Computed values

BaSrTi₂O₆ (BST 50/50) in P4/mmm, tetragonal, +1.6% uniaxial strain along [001]; PBE; unit-cell edge length a 3.968 Å; c 8.091 Å; density ρ 5.431 g/cm^3; average nearest-neighbour interatomic distance 2.152 Å; smallest first-neighbour distance of titanium 1.976 Å; longest Ti bond length in the first coordination shell 2.069 Å
Ga₂B₃N₃P₂ in Cm, monoclinic, at 5 GPa; r2SCAN; unit-cell edge length a 9.780 Å; cell parameter along the b axis 3.071 Å; c 7.499 Å; density ρ 4.553 g/cm^3; average nearest-neighbour interatomic distance 1.711 Å; average Ga-site bond length (first coordination sphere) 1.935 Å
CoPt₂CrO₄ in P-1, triclinic, +2.4% biaxial strain in the (010) plane; PBEsol; unit-cell edge length a 2.896 Å; cell parameter along the b axis 4.791 Å; c 6.381 Å; density ρ 11.01 g/cm^3; average nearest-neighbour interatomic distance 1.953 Å; smallest first-neighbour distance of cobalt 1.925 Å
cubic molybdenum(VI) fluoride; r²SCAN+rVV10; unit-cell edge length a 6.262 Å; density ρ 2.839 g/cm^3; average nearest-neighbour interatomic distance 1.835 Å; vs experimental value: a = 6.221 Å (266 K, neutron diffraction), density = 2.88 g/cm³ (cubic, 278 K)
ordered LuSb₀.₇₅P₀.₂₅ in Pm-3m, cubic; PBEsol; unit-cell edge length a 5.873 Å; density ρ 8.985 g/cm^3; average nearest-neighbour interatomic distance 2.937 Å
W2Re2Se7Te in P3m1; PBE+D3(BJ); unit-cell edge length a 3.336 Å; c 25.34 Å; density ρ 9.661 g/cm^3; average nearest-neighbour interatomic distance 2.544 Å
Sn (elemental tin) in Fm-3m, cubic, +1.2% uniaxial strain along [111]; PBEsol (remark: doubtful: the k-mesh, or the interpolation on it, may be too coarse); unit-cell edge length a 4.733 Å; density ρ 7.441 g/cm^3; average nearest-neighbour interatomic distance 3.324 Å; smallest first-neighbour distance of tin 3.324 Å; longest Sn bond length in the first coordination shell 3.369 Å; strain averaged over the two transverse directions -0.805 %; vs experimental value: unstrained Sn (white, tetragonal, I41/amd): density = 7.31 g/cm³ (298 K)
VTiO₄ in I-4m2, tetragonal, -1.2% uniaxial strain along [001]; PBE; unit-cell edge length a 3.784 Å; c 9.461 Å; density ρ 3.991 g/cm^3; average nearest-neighbour interatomic distance 1.931 Å; smallest first-neighbour distance of titanium 1.938 Å; longest Ti bond length in the first coordination shell 2.016 Å
Bi₃SbSe₃Te₃ in Cm, monoclinic; PBEsol; unit-cell edge length a 19.80 Å; cell parameter along the b axis 4.219 Å; c 7.301 Å; density ρ 7.521 g/cm^3; average nearest-neighbour interatomic distance 2.928 Å; ∠(a, c) of the conventional cell 97.83 deg
Sn₂La₃Ca₃ in Pmmm, orthorhombic; PBEsol; unit-cell edge length a 4.906 Å; cell parameter along the b axis 4.964 Å; c 10.07 Å; density ρ 5.242 g/cm^3; average nearest-neighbour interatomic distance 3.475 Å; smallest first-neighbour distance of lanthanum 3.455 Å
ReWS₃Te in P3m1, trigonal; PBE+D3(BJ); unit-cell edge length a 3.286 Å; c 12.21 Å; density ρ 8.636 g/cm^3; average nearest-neighbour interatomic distance 2.453 Å
Sc₃Y₂N₅ in C2/m, monoclinic; PBEsol; unit-cell edge length a 10.88 Å; cell parameter along the b axis 3.271 Å; c 8.028 Å; density ρ 5.105 g/cm^3; average nearest-neighbour interatomic distance 2.266 Å; ∠(a, c) of the conventional cell 119.4 deg